Within PBE, HfTiZr2O8 (#111) (uniaxial [001] strain of +3%) is found to have an energy relative to the unstrained structure of 6.768 meV/atom and a uniaxial normal stress (compression negative) of 5.973 GPa. ordered Mg0.5Zn0.5O (#123) (ε = -2.4% along [110], all other strain components zero) was studied in r²SCAN+D3(BJ), where its computed smallest direct gap equals 3.546 eV. Experiment gives Mg0.5Zn0.5O (alloy, P63mc) a band gap of 4.5 eV (film). Within PBEsol, InBSF4 (#216) (cell parameters taken from InBSeF4) is found to have a computed band gap of 0.00 eV. Within LDA, AlBNAs (P-6m2) (on the lattice of GaBNAs) is found to have a computed band gap of 0.58 eV. Within PBE+D3(BJ), TiReS3Se (P3m1) is found to have a ΔE_f of -0.76 eV per atom. Within PW91, Sr2HfLaO6 (#225) is found to have a computed band gap of 0.00 eV. Within HSE06@PBE, Pb2AsTaO6 (#38) is found to have a computed band gap of 1.45 eV. LiNbSO (#25) was studied in PBE, where its computed band gap equals 0.00 eV. wurtzite indium(III) phosphide (#186) (biaxial ε_∥ = -1%, (0001) plane) was studied in PET-OMAD-S+D3(BJ) (machine-learned potential), where its V/N equals 24.4 Å^3/atom. When unstrained InP (F-43m) is measured, the volume is 25.03 Å³/atom (diffraction). SrBiO2I (#63) was studied in PET-OMat-S+D3(BJ) (machine-learned potential), where its V/N equals 22.7 Å^3/atom. Measurements on it find a volume of 22.80 Å³/atom (diffraction). orthorhombic platinum monogermanide (biaxial ε_∥ = -0.8%, (001) plane) was studied in r²SCAN, where its density of states within about 0.2 eV of the Fermi energy equals 0.245 states/eV per atom, its energy relative to the unstrained structure equals 1.756 meV/atom and its ⟨σ_∥⟩ (tension positive) equals -1.959 GPa. CuAlSb2P2 (#5) was studied in MACE-MPA-0 (machine-learned potential), where its bulk modulus K equals 42 GPa.